{"formula": "(10-11)-oriented CHf6N surface", "sg": "P-31c", "xc": "DFT-r2SCAN", "surface energy σ [J/m²]": 2.3}
{"formula": "(111)-oriented La3Si surface", "sg": "Pnma", "xc": "DFT-PBEsol", "surface energy σ [J/m²]": 0.9}
{"formula": "(10-11)-oriented FeGdNi4 surface", "sg": "P-6m2", "xc": "DFT-r2SCAN", "surface energy σ [J/m²]": 2.0}
{"formula": "(112)-oriented BaLa2O5Zn surface", "sg": "I4/mcm", "xc": "G0W0@r2SCAN, with the vacuum from r2SCAN", "quasiparticle ionisation energy (IE) from G_0W_0 [eV]": 5.92, "E_vac − E_CBM (G_0W_0) [eV]": 0.56}
{"formula": "(21-31)-oriented tantalum monosulfide surface", "sg": "P-6m2", "xc": "r2SCAN+rVV10", "surface energy σ [J/m²]": 1.0}
{"formula": "Al7AsO44Te16", "sg": "P1", "xc": "r2SCANh", "ΔE_f [eV per atom]": -1.6}
{"formula": "(201)-oriented PdSSn surface", "sg": "P213", "xc": "DFT-r2SCAN", "surface energy σ [J/m²]": 0.9}
{"formula": "(100)-oriented CoCuSn2Zr2 surface", "sg": "I-42d", "xc": "DFT-r2SCAN", "remark": "on (100), next to Co", "r2SCAN CH4* dissociation barrier [eV]": 0.34, "energy of the CH4 dissociation transition state with the r2SCAN functional [eV]": -0.07}
{"formula": "rubidium zinc phosphate", "sg": "P21", "xc": "DFT-r2SCAN", "magnetization M [μ_B/atom]": 0.0}
{"formula": "Fe3Si2V", "sg": "C2/m", "case": "double counting: fixed, kelvin: 600", "xc": "r2SCAN+DMFT at 600 K with a fixed double counting", "magnetic-ion character at the poorer band edge in DMFT, set to 0 if gapless or if a wide band determines the gap [%]": 0.00}
{"formula": "(211)-oriented L12 Ir3Ti surface", "sg": "Pm-3m", "xc": "DFT-r2SCAN", "E_vac − E_F [eV]": 4.7}
{"formula": "(0001)-oriented NSc2 surface", "sg": "R-3m", "xc": "DFT-r2SCAN", "surface energy σ [J/m²]": 1.5}
{"formula": "beta-trisilicon tetranitride", "case": "substitutional Tl on the Si site (Tl_Si)", "xc": "the study of a defect (r2SCAN, against HSE06's band edges, with one trapped carrier's self-interaction removed)", "defect formation energy at mid-gap under the most favorable growth conditions [eV]": 5.21}
{"formula": "AsIn31S16Se32", "sg": "Cm", "xc": "HSEsol", "atomic volume [Å3/atom]": 33}
{"formula": "(210)-oriented GeHfNb surface", "sg": "Pnma", "xc": "DFT-r2SCAN", "fluorine adsorption energy calculated with the r²SCAN functional [eV]": -2.507}
{"formula": "Ca3Ta2O8", "sg": "I41/a", "xc": "a hybrid's calculation of manganese's light (HSE06 ΔSCF on r2SCAN+U's structure, scaled to measurement)", "Mn²⁺ emission energy [eV]": 2.333}
{"formula": "PaSbO5", "sg": "C2/c", "xc": "DFT-r2SCAN", "hole polaron level above the VBM [eV]": 1.29, "hole self-trapping energy [eV]": 0.37}
{"formula": "(401)-oriented Cu2In2S5Zn surface", "sg": "C2221", "xc": "DFT-r2SCAN", "surface energy σ [J/m²]": 0.6}
{"formula": "C3Hf2Ta2", "sg": "C2/m", "case": "P interstitial (P_i)", "xc": "DFT-r2SCAN", "single-atom phosphorus binding energy in the host [eV]": -0.09, "volume change on inserting one P atom [Å3]": 11.0, "P-induced change in net cell magnetic moment (one atom added) [μB]": 0.00}
{"formula": "Ag2GeHgS3Te", "sg": "P1", "xc": "DFT-HSE06", "computed smallest direct band-gap energy E_g,dir [eV]": 1.47}
{"formula": "ordered BaZr0.25Ti0.75O3", "sg": "I4mm", "xc": "DFT-HSE06", "atomic volume [Å3/atom]": 13}
{"formula": "(10-10)-oriented GaInO5Zn2 surface", "sg": "P63/mmc", "xc": "learned potential, on a structure that it relaxed and DFT didn't", "MLIP adsorption energy of H (MLIP-relaxed structure, no DFT relaxation) [eV]": 0.34}
{"formula": "Pr3Sn", "sg": "Pm-3m", "xc": "DFT-r2SCAN", "ΔE_f [eV per atom]": -0.5}
{"formula": "diopside (calcium magnesium disilicate)", "xc": "DFT-r2SCAN", "computed band-gap energy [eV]": 6.0}
{"formula": "β-CdP2", "sg": "P43212", "case": "In on P's site", "xc": "r2SCAN, against HSE06's band edges", "defect donor level below the conduction band edge [eV]": 1.54, "energy of the defect's acceptor level (E_VBM = 0) [eV]": 1.39, "depth of the defect's deepest level from the nearer band edge [eV]": 0.75, "defect emission peak energy [eV]": 1.24, "classical capture barrier height in the configuration coordinate diagram [eV]": 2.51}
{"formula": "Bi16InMg7O48", "sg": "Fmmm", "xc": "r2SCANh", "computed band-gap energy [eV]": 0.0}
{"formula": "Ba7Nb4O21Ti2", "sg": "R-3m", "xc": "DFT-HSE06", "computed smallest direct band-gap energy E_g,dir [eV]": 4.03}
{"formula": "NbB", "sg": "P63/mmc", "xc": "DFT-r2SCAN", "magnetization M [μ_B/atom]": 0.0}
{"formula": "Cu2OTi3", "sg": "P4132", "xc": "DFT-PBEsol", "magnetization M [μ_B/atom]": 0.0}
{"formula": "L12 CuNi3", "xc": "DFT-r2SCAN", "ΔE_f [eV per atom]": 0.1}
{"formula": "PbMnO3", "sg": "C2/c", "xc": "DFT-r2SCAN", "ΔE_f [eV per atom]": -1.7}
{"formula": "MoTa5", "sg": "P4/mmm", "xc": "DFT-r2SCAN", "atomic volume [Å3/atom]": 18}